Simulation summary

PET-MAD (a learned potential that was trained on r2SCAN), at its own relaxed structure and not DFT's gives AlB2-type magnesium diboride a heat of formation of -0.20 eV atom⁻¹. As measured, MgB2 (P6/mmm) has a formation enthalpy of -51.5 kJ/mol (calorimetry).